Simulation summary

Calculations on titania(B) (C2/m, #12) with r²SCANh yield a computed electronic band gap of 4.1 eV. As measured, it has a band gap of 3.0 eV (TiO2 (B), n-type). With HSE06, we obtain for Al4V4Nb3Ta (Pmm2, #25) (ε_biax = +0.5% in the (001) plane) a computed electronic band gap of 0.0 eV. With r2SCAN, we obtain for Pd5Li (Cmmm) a computed electronic band gap of 0.0 eV. Calculations on GeSiCSn (R3m) with LDA yield a computed electronic band gap of 0.0 eV. With PBEsol, we obtain for Zn2Pb2SSe3 (Pm, #6) (in the Pb2Cd2SSe3 lattice) a computed electronic band gap of 0.2 eV. With optB86b-vdW, we obtain for SnSi6C (Cm, #8) a computed electronic band gap of 0.0 eV. With PBEsol, we obtain for InCuCoTi (F-43m, #216) a computed electronic band gap of 0.0 eV. Calculations on GaSCl (R3m, #160) (in the AlSCl lattice) with HSE06+D3(BJ) yield a computed electronic band gap of 4.0 eV. With r2SCAN, we obtain for trimagnesium diantimonide (Mg3Sb2) (P-3m1, #164) a computed electronic band gap of 0.6 eV. Experiment gives Mg3Sb2 (P-3m1) a band gap of 0.82 eV (α, 298 K). With HSE06, we obtain for Ag2KSbSe4 (I-42m, #121) a computed electronic band gap of 1.1 eV. With LAK, we obtain for ZnLiKTe2 (P3m1, #156) a computed electronic band gap of 1.4 eV. With Hartree-Fock, we obtain for lead hafnium oxide (PbHfO3) (P21/m, #11) a computed electronic band gap of 9.0 eV. In the lab, PbHfO3 (perovskite, Pbam) shows a band gap of 3.4 eV (optical measurement). Calculations on Al4CdP4Te (R3m, #160) (in the CdAl4P4Se lattice) with r2SCAN yield a computed electronic band gap of 0.4 eV. Calculations on HfSn4S6Se4 (P3m1) with HSE06+D3(BJ) yield a computed electronic band gap of 1.0 eV. With vdW-DF2, we obtain for TaS2 (R-3m) a computed electronic band gap of 0.0 eV. With r2SCAN, we obtain for Sc4GeO8 (C2/m) a computed electronic band gap of 4.0 eV.